DFT results

According to TASK, Al3PAs2(100) surface (I-4m2, No. 119) (4.0 Å film) has an ionization potential of 6.0 eV.
At the DFT (r2SCAN) level, NiCu2Al(100) surface (I-4m2, No. 119) (5.4 Å film) (remark: doubtful) shows an electronic density of states near the Fermi level (within about 0.2 eV) of 0.476 states/eV per atom.
According to DFT (r2SCAN), Re substituting for W (site 1 of 3) in Ta3W3Mo (Cm, No. 8) (1 in 12) has a substitution energy of -0.4 eV.
At the DFT (PBEsol) level, Ca4N2ClI (R-3m) shows a lowest zone-centre optic mode frequency (negative when imaginary) of 63.98 cm-1.
According to PBEsol+D3(BJ), the (11-20) surface of SrBeAsH (P3m1) (4.0 Å film) has an ionization potential of 4.2 eV.
At the optPBE-vdW level, Fe2P2O7(010) surface (C2/m, No. 12) (4.0 Å film) shows a maximum spin magnetic moment on a single atom of 3.500 μ_B.
At the MS1 level, the (11-20) surface of BaGdO2 (R-3m) (3.5 Å film) shows an electronic density of states near the Fermi level (within about 0.2 eV) of 0.259 states/eV per atom, a spin polarisation of the electronic states near the Fermi level of 65.36 % and a maximum spin magnetic moment on a single atom of 6.919 μ_B.
According to HSE03, NiGeO3 (R-3, No. 148) has a maximum spin magnetic moment on a single atom of 1.743 μ_B.
According to DFT (PBEsol), the (001) surface of Ti2Rh3 (I4/mmm) (14.9 Å film) has an electronic density of states near the Fermi level (within about 0.2 eV) of 0.664 states/eV per atom.
At the BLYP level, the (100) surface of NaAgN2O4 (Fdd2) (9.6 Å film) shows an ionization potential of 5.3 eV.
According to hybrid DFT (HSE06), NbPd (P4/mmm) has an electronic density of states near the Fermi level (within about 0.2 eV) of 0.596 states/eV per atom and a Fermi-surface average of vF of 7.297 10⁵ m/s.
At the HISS level, Ca2MgS3(100) surface (Immm, No. 71) (11.6 Å film) (remark: doubtful: it includes the strain energy of another functional's geometry) shows a γ_surf of 1.0 J m⁻².
At the DFT (r2SCAN) level, Ga substituting for Zn in Zn4B6O13 (I-43m, No. 217) (1 in 8) shows a total spin moment per cell of 1 μ_B and a maximum spin magnetic moment on a single atom of 0.179 μ_B.
At the GFN1-xTB (tight binding) level, B4AsP3 (P-43m, No. 215) shows an average volume per atom of 12 A^3/atom.
According to vdW-DF, a neutral vacant Si site (5-fold site) in MgLa2Rh4Si3 (P-4m2, No. 115) (30-atom cell, from the pure elements) (remark: doubtful: it includes the strain energy of another functional's geometry) has a formation enthalpy of 2.5 eV.
According to hybrid DFT (HSE06), ordered W0.75Mo0.25N(110) surface (Pmn21, No. 31) (8.1 Å film) (remark: doubtful: it includes the strain energy of another functional's geometry) has a γ_surf of 1.6 J m⁻².
At the HISS level, Co2PdNi2(110) surface (I4/mmm, No. 139) (7.2 Å film) shows a theoretical band gap of 0.0 eV.
According to r²SCAN+D3(BJ)-ATM, RhPdCuIn (F-43m, No. 216) has an electronic density of states near the Fermi level (within about 0.4 eV) of 0.307 states/eV per atom.
According to r²SCAN+D3(BJ), Cl substituting for Se (site 2 of 3) in HfZrSSe3 (P2/m, No. 10) (1 in 12) (remark: doubtful) has a total spin moment per cell of 0.316 μ_B and a maximum spin magnetic moment on a single atom of 0.059 μ_B.
At the DFT (LDA) level, InAl2N3 (Pmn21, No. 31) (remark: doubtful: it includes the strain energy of another functional's geometry) shows an E_form of -1.3 eV atom⁻¹.
At the DFT (PBEsol) level, the (101) surface of La2PdO2 (I4/mmm) (11.3 Å film) shows a WF of 2.1 eV.
At the hybrid DFT (HSE06) level, Na2PbI4 (Cmmm, No. 65) shows an E_form of -1.2 eV atom⁻¹.
At the rev-vdW-DF2 level, Pd substituting for Pt in MgPt2Zn2Ga2 (R-3m, No. 166) (1 in 8) (remark: doubtful: it includes the strain energy of another functional's geometry) shows a substitution energy of 0.4 eV.
At the MS0 level, cubic BaSi2 shows an E_form of -0.3 eV atom⁻¹. When BaSi2 (Pnma) is measured, the formation enthalpy is -140 kJ/mol (powder, Knudsen effusion vapour pressures).
At the DFT (PBEsol) level, a (010)-cut slab of Sr2CuGe2 (about 9 Å thick (on the ordered crystal's own axes), with Ba for the outermost Sr) shows a WF of 2.7 eV.
According to DFT (r2SCAN), InSn5(010) surface (Cmmm, No. 65) (7.2 Å film) (remark: doubtful) has a γ_surf of 0.4 J m⁻².
According to DFT (PBEsol), Ba2AlBiO6 (Fm-3m, No. 225) has an average volume per atom of 13 A^3/atom.
According to hybrid DFT (HSE06), MnCo2Ga8(110) surface (Cmmm, No. 65) (19.2 Å film) has an electronic density of states near the Fermi level (within about 0.2 eV) of 0.307 states/eV per atom, a spin polarisation of the electronic states near the Fermi level of 16.65 % and a maximum spin magnetic moment on a single atom of 3.371 μ_B.
At the HSEsol level, Er substituting for Hf (site 2 of 2) in TiHf2NbO8 (Pmm2, No. 25) (1 in 4) shows a total spin moment per cell of 2.223 μ_B and a maximum spin magnetic moment on a single atom of 2.959 μ_B.
At the DFT (PBEsol) level, neutral Pd on the Mg site in MgPd5Ga (P4/mmm, No. 123) (28-atom cell, from the pure elements) shows a formation enthalpy of 1.6 eV.
At the DFT (r2SCAN) level, CePd2Si2 (I4/mmm) shows an electronic density of states near the Fermi level (within about 0.2 eV) of 0.768 states/eV per atom, a spin polarisation of the electronic states near the Fermi level of 31.98 % and a maximum spin magnetic moment on a single atom of 0.733 μ_B. In experiments on it, the ordered moment is 0.62 μB (ThCr2Si2 type, for Ce, neutron diffraction).
At the r²SCAN+rVV10 level, a neutral Ga-on-In antisite (site 1 of 2) in ScIn4GaN6 (P3) (36-atom cell, from the pure elements) shows a formation enthalpy of -0.9 eV.